With PBEsol, we obtain for the (010) FeCoNi surface (Imm2) (7.0 Å film) a WF of 4.8 eV.

Calculations on the (101) CoSn2 surface (I4/mcm) (4.1 Å film) with LDA yield a WF of 4.7 eV.

With revPBE, we obtain for the (100) Fe4Ni surface (C2/m) (17.2 Å film) a WF of 3.6 eV.

Calculations on a thin film exposing the (001) face of NiO (about 10 Å thick, with Cu for the outermost Ni) with PBEsol yield a WF of 4.4 eV.

Calculations on the (110) MoNiSi surface (F-43m) (7.9 Å film) with PBE yield a WF of 4.7 eV.

Calculations on the (110) Mo5As4 surface (I4/m) (20.3 Å film) with PBE yield a WF of 4.1 eV.

Calculations on the (100) rutile IrO2 surface (9.0 Å film) with PBE yield a WF of 6.2 eV.

With PBEsol, we obtain for a thin film exposing the (111) face of NiSi2 (about 9 Å thick, with V for the outermost Si) a WF of 4.0 eV.

With PBEsol, we obtain for the (11-20) GeSiCSn surface (R3m) (5.7 Å film) a WF of 4.8 eV.

With PBEsol, we obtain for the (110) beta-NiAl surface (8.2 Å film) a WF of 4.9 eV. In the lab, the (110) surface of NiAl (Pm-3m) shows a work function of 4.81 eV (CsCl structure (B2), (110) face, photoemission low-energy cutoff).

Calculations on the (100) In6Al surface (C2/m) (11.7 Å film) with r2SCAN yield a WF of 4.0 eV.

Calculations on the (010) NbMo surface (Cmmm) (18.2 Å film) with PBEsol yield a WF of 4.6 eV.

With PBE+D3, we obtain for the (101) CuO surface (P42/mmc) (5.1 Å film) a WF of 5.6 eV. In the lab, CuO (C2/c) shows a work function of 5.34 eV (photoelectric threshold of semiconductor, surface possibly not fully clean).

With PBE, we obtain for the (100) Au3In surface (Pmmn) (4.7 Å film) a WF of 4.6 eV.

With PBEsol, we obtain for the (110) Mn2CoNi surface (P4/mmm) (8.1 Å film) a WF of 4.7 eV.

With PW91, we obtain for the (001) rocksalt HfN surface (Fm-3m) (6.8 Å film) a WF of 2.4 eV. As measured, HfN (Fm-3m) has a work function of 3.7 eV.

Calculations on the (010) CdZn3S4 surface (Amm2) (14.0 Å film) with LDA yield a WF of 4.8 eV.

Calculations on a two-dimensional (2D) nanosheet of CuSe (P4/nmm) (3 layers) with PBE+D3(BJ) yield a WF of 5.5 eV.

Calculations on the (110) surface of Ru2ZnGe (P4/mmm) (4.2 Å film) with r2SCAN+rVV10 yield a WF of 4.8 eV.

With optB86b-vdW, we obtain for the (10-11) alpha-Bi surface (11.3 Å film) (remark: doubtful) a WF of 4.5 eV. In the lab, Bi (R-3m) shows a work function of 4.4 eV (average over several experimental determinations).

With rev-vdW-DF2, we obtain for the (001) surface of TiCoSi (Pnma) (13.8 Å film) a WF of 3.7 eV.

With PBE+D3(BJ), we obtain for a two-dimensional (2D) nanosheet of KYF2I2 (R3m) (2 layers) (remark: doubtful) a WF of 6.4 eV.

Calculations on a two-dimensional (2D) nanosheet of CuTe with rev-vdW-DF2 yield a WF of 4.7 eV.

Calculations on the (010) TiWAl4 surface (Amm2) (9.6 Å film) with r2SCAN+SOC yield a WF of 4.4 eV.